magnesium phosphide [No. 164] by PET-OMat-S (machine-learned potential) → atomic volume 19.6 Å3/atom; vs experimental value: Mg3P2 (Pn-3m): volume 20.75 Å³/atom (diffraction)
ReMo2WSe8 [No. 187], +2% biaxial strain parallel to (0001) by PBE+D3(BJ) → unit-cell edge length a 3.333 Å, lattice constant c 25.09 Å, ρ 8.211 g/cm^3, mean nearest-neighbor separation 2.535 Å, distance from tungsten to the closest atom in its first coordination shell 2.545 Å, longest center-to-vertex distance in the W coordination polyhedron 2.545 Å